Computed values

ordered Mg0.125Cd0.75Zn0.125Se (I-4m2), Sb substitutional on Se (Sb_{Se}) (next to 3 Cd and 1 Mg), substituted fraction x = 1/16 by r²SCAN+rVV10 (remark: doubtful) -> substitution energy 2.72 eV
F7 In3 Se1, 2D sheet by r²SCAN+rVV10 (remark: doubtful) -> electron affinity 4.29 eV
Se2 Te1 (C2) by r²SCAN+D3(BJ) -> lattice constant a 7.647 Å, lattice constant b 4.273 Å, lattice constant c 5.329 Å
La1 Rh2 Zn5 (010) (Immm), film 3.7 angstroms in thickness by PET-MAD-S 1.6 (machine-learned potential) -> surface energy 1.15 J/m2
Al1 Mo6 Ti1 (Pm-3), Ge substitutional on Al (Ge_{Al}), substituted fraction x = 1/4 by r2SCAN -> lattice constant a 4.988 Å, mean distance from the doped site to its 12 nearest neighbours 2.784 Å, change in volume per atom -0.061 %
Cr1 P1 Pt5 (P4/mmm), neutral Cr antisite on the Pt site (Cr_{Pt}) (12-fold site), cell size N_atoms = 28 by PBEsol (remark: doubtful) -> mean outward shift of the defect site's first shell of neighbours -0.042 Å, largest shift of a host atom 0.048 Å
MgHfZrPd (P4mm), (110) surface, 9.2 Å film by r²SCAN+SOC -> theoretical band gap 0.00 eV
Li6 S2 Se1 (101) (I4/mmm), film 7.9 angstroms in thickness by LDA -> electron affinity 1.96 eV
ZnGa4As4S (R3m), (11-20) surface, 6.0 Å film by PBEsol -> surface energy 0.68 J/m2
rutile RuO2, Se substitutional on O (Se_{O}), substituted fraction x = 1/16 by r2SCAN -> lattice constant a 4.581 Å, lattice constant c 3.134 Å, mean distance from the doped site to its 3 nearest neighbours 2.235 Å, change in volume per atom 5.413 %
TiNb5CoNi5 (Imm2) by PET-OMat-S (machine-learned potential) (remark: doubtful: the cell and its end members may not have kept one structure) -> energy of mixing from TiNb5Co6 and TiNb5Ni6 in the Immm structure 1.644 meV/atom
Au1 B1 O2 (C2/c) by HSE06+D3 -> density 7.429 g/cm³, mean distance to the nearest neighbour 1.623 Å, lattice constant a 5.952 Å, lattice constant b 9.371 Å, lattice constant c 4.086 Å, β of the conventional cell 109.9 °
La5 Zn3 (P4/mmm), neutral interstitial H atom (H_{i}), cell size N_atoms = 32 by PBEsol -> density of states within about 0.4 eV of the Fermi level 0.998 states/eV per atom
Fe3 Ga2 (11-20) (R-3m), film 4.0 angstroms in thickness by HSE06 (remark: doubtful: the cells may be in different spin or electronic states, so their differences needn't come from the stated change) -> density of states within about 0.2 eV of the Fermi level 0.267 states/eV per atom, spin polarisation near the Fermi level 8.05 %, largest spin moment on one atom 3.205 μB
Fe1 Mn2 Ni2 Pt1 (110) (P4mm), film 7.7 angstroms in thickness by r2SCAN -> net moment 2.18 μB/atom
Si6C5Ge (P-4m2), neutral C vacancy (site 2 of 3), 48-atom cell by PBEsol -> density of states within about 0.4 eV of the Fermi level 0.110 states/eV per atom
Hf2InC MAX phase (P63/mmc) by r2SCAN -> density of states within about 0.4 eV of the Fermi level 0.253 states/eV per atom
Ta2 Zr1 (Fd-3m), neutral interstitial H atom (H_{i}), Ta-rich limit, 24-atom supercell by r²SCAN+SOC (remark: doubtful: it includes the strain energy of another functional's geometry) -> defect formation energy -1.01 eV
Mg2 Mn1 S6 Sc2 (110) (C2/m), film 15.7 angstroms in thickness by r2SCAN -> surface energy 0.81 J/m2
Ca1 In1 La1 Zn1 (110) (F-43m), film 8.0 angstroms in thickness by HISS -> work function 3.50 eV
Ti2RuB2 (P4/mbm) by r2SCAN -> energy of formation -0.96 eV/atom
A15 Mo3Ir by r2SCAN -> lattice constant a 4.967 Å; vs observed: a = 4.97 Å (experimental value quoted from ICSD 600761)
Cl2 Cs1 (I4/mmm), neutral interstitial Ar atom (Ar_{i}), Cl-rich limit, 30-atom supercell by PET-OMat-S (machine-learned potential) -> defect formation energy 0.34 eV
Bi1 Ca8 Sb5 (I-4) by AM05 -> density of states within about 0.4 eV of the Fermi level 0.584 states/eV per atom
Ta4SbS7 (C2/m), close pair by rVV10 -> shortest distance between the two Sb atoms 2.808 Å
F3 Lu1 (Pm-3m), neutral Lu-site vacancy (V_{Lu}), cell size N_atoms = 32 by r²SCAN+D3(BJ) -> net spin moment of the cell 3 μB, largest spin moment on one atom 0.476 μB
Hf2 Ta1 Te6 (C2/m), 2D sheet, 1-layer slab by BEEF-vdW -> density of states within about 0.2 eV of the Fermi level 0.456 states/eV per atom
Co2 Fe5 Ni1 Pt2 (110) (P4mm), film 3.8 angstroms in thickness by r2SCAN -> mean distance to the nearest neighbour 2.442 Å, distance between the film's outermost nuclei 2.134 Å, shortest distance between two atoms 2.353 Å
Cr1 O12 Te1 W2 (P1), neutral O-site vacancy (V_{O}) (site 10 of 12), 32-atom supercell, elemental reference states by BEEF-vdW (remark: doubtful: it includes the strain energy of another functional's geometry) -> defect formation energy 1.46 eV
C1 Sc5 Se4 (I4/m), S substitutional on Se (S_{Se}), substituted fraction x = 1/12 by HSE06 -> density of states within about 0.4 eV of the Fermi level 0.375 states/eV per atom
monoclinic GdNbO4, Hf substitutional on Nb (Hf_{Nb}), substituted fraction x = 1/4 by PBEsol -> net spin moment of the cell 27 μB, largest spin moment on one atom 6.850 μB
As2 La4 Se1 Si1 (P2/m), Sb substitutional on Si (Sb_{Si}), substituted fraction x = 1/4 by r²SCAN+SOC (remark: doubtful: the average over energy may be far from the value at the Fermi level itself, and can even change the other way) -> density of states within about 0.4 eV of the Fermi level 0.211 states/eV per atom